## orthorhombic Cu2CdGeS4
HSEsol results
calculated E_gap: 1.75 eV
lab value: band gap 2.05 eV (orthorhombic wurtzite-like, quoted from earlier experiment)

## KAg2SbS4 (I-42m)
revPBE+D3 results
a: 6.890 Å
c: 8.048 Å
lab value: a = 6.886, c = 8.438 Å (diffraction)

## Na2Ti2Sb2O (I4/mmm)
HSE06+D3 results
remark: in its own antiferromagnetic order
net magnetization: 0.00 Bohr magnetons per atom

## orthorhombic CuGeO3
r2SCANh results
a: 8.517 Å
unit-cell edge length b: 2.939 Å
c: 4.822 Å
lab value: a = 4.81, b = 8.47, c = 2.941 Å (orthorhombic uniform (undistorted) phase, 300 K, Pbmm setting, diffraction, on the paper's own axes)

## La1 Ni1 O2 (#123)
vdW-DF-cx results
modulus of elasticity in shear (isotropic): 73.4 GPa
effective isotropic Young modulus Y: 192 GPa
polycrystalline Poisson's ratio ν: 0.305
elastic constant C11: 321 GPa
elastic constant C12: 131 GPa
elastic constant C13: 83.7 GPa

## Cs1 O12 Se2 Ta3 (#164)
HSE06 results
calculated minimum vertical gap between the valence and conduction bands: 4.17 eV

## H3 Na1 O6 Se2 (#14)
r2SCAN+D3 results
volume per atom: 11.5 Å³/atom

## zinc-blende GaSb
RPBE results
calculated E_gap: 0.00 eV
lab value: band gap 0.73 eV (zinc blende, 300 K, direct)

## Br9 Cs3 Sb2 (#164)
r2SCAN+rVV10, corrected for spin-orbit coupling results
calculated E_gap: 1.89 eV
lab value: optical gap 2.3 eV (trigonal)

## gahnite (ZnAl2O4), on the r2SCAN+D4 structure
r2SCAN results
high-frequency dielectric constant: 3.22

## orthorhombic LiGaSe2
B3LYP results
formation energy per atom: -1.10 eV per atom

## sperrylite (PtAs2)
HSEsol results
calculated minimum vertical gap between the valence and conduction bands: 1.50 eV

## 1T-ZrS2
HSEsol results
volume per atom: 23.0 Å³/atom

## GdVO4 (I41/amd)
PBE results
bulk elastic modulus: 119 GPa
lab value: bulk modulus 114.6 GPa (powder, ultrasonic measurements)

## tiemannite (HgSe)
r2SCAN results
formation energy per atom: -0.26 eV per atom
lab value: formation enthalpy -59.5 kJ/mol (298 K)

## RbTiO(AsO4) (Pna21)
HSE06 results
calculated minimum vertical gap between the valence and conduction bands: 5.02 eV

## Ba2 Cu1 O6 Te1 (#12), on the r2SCAN structure
PBEsol with its own U and V results
calculated E_gap: 2.53 eV

## kyawthuite (BiSbO4)
BLYP results
remark: without LO-TO splitting
top zone-centre optical mode: 678 1/cm
lab value: highest zone-centre phonon 783 cm⁻¹ (powder, Raman)

## B1 Bi3 O9 Te1 (#173), on the r2SCAN structure
DD-RSH-CAM with spin-orbit coupling results
calculated minimum vertical gap between the valence and conduction bands: 4.52 eV

## tetragonal LaOCl
HSE06 results
a: 4.106 Å
c: 6.952 Å
lab value: a = 4.109, c = 6.865 Å (PbFCl type)

## CsCl-type CsBr (#221)
PET-MAD, Reuss's bound at 300 K, on a structure that the potential relaxed and DFT didn't results
bulk elastic modulus: 12 GPa
lab value: bulk modulus 15.6 GPa (cubic, single crystal, 298 K, from single-crystal elastic constants)

## RbBO2 (R-3c)
r2SCAN0 results
calculated E_gap: 6.73 eV

## Bi2 Ca1 Mg2 (#164)
B3LYP results
calculated minimum vertical gap between the valence and conduction bands: 1.44 eV

## AuCu3-type TmIn3
MS2 results
formation energy per atom: -0.42 eV per atom